At the DFT (r2SCAN) level, Ba1 Ir1 Mg1 in P4/nmm shows a 5d-projected local density of states at the Fermi level per eV per barium atom of 0.53 and a 5d-projected local density of states at the Fermi level per eV per iridium atom of 0.39.

At the DFT (r2SCAN) level, Au1 Hf2 Pd2 in Cmcm shows a N(EF) including spin-orbit coupling of 0.50 per eV per atom.

According to r2SCAN+U, Cr1 O4 V1 in C2/m has a bulk modulus K of 160 GPa. Experiment gives Cr1 O4 V1 (orthorhombic Cr1 O4 V1-type (phase III), Cmcm) a bulk modulus of 63 GPa (300 K, high-pressure powder XRD).

According to r2SCAN+rVV10 shifted to the HSE06 gap, Br6 Mg1 Np1 in C2/m has a long-wavelength limit of the optical refractive index n∞ of 1.95, an ε∞ of 3.79, a real part of the complex refractive index at 589 nm of 2.02, a Δn (long-wavelength limit) of 0.074, a birefringence Δn at 589 nm of 0.097 and an Abbe number of 16.